First-principles data

chromium boride (Cr₂B₃) in #63 | PBEsol | volume: 7.6 Å3/atom; vs measured: volume = 8.10 Å³/atom (diffraction)
intermetallic Fe₃Al₂ in #43, -2.4% isotropic strain within the (010) plane | OFR2 (remark: doubtful: the average over energy may be far from the value at the Fermi level itself, and can even change the other way) | DOS within ~0.2 eV of E_F: 0.617 states/eV per atom
Cd₅Pb₂S₆Se in #160 | PBEsol | heat of formation: -0.50 eV atom⁻¹
lanthanum tin germanide (La₂Sn₂Ge) in #63 | MACE-MPA-0 (machine-learned potential) (remark: without LO-TO splitting) | maximum zone-center phonon frequency (no LO-TO splitting): 158 cm^-1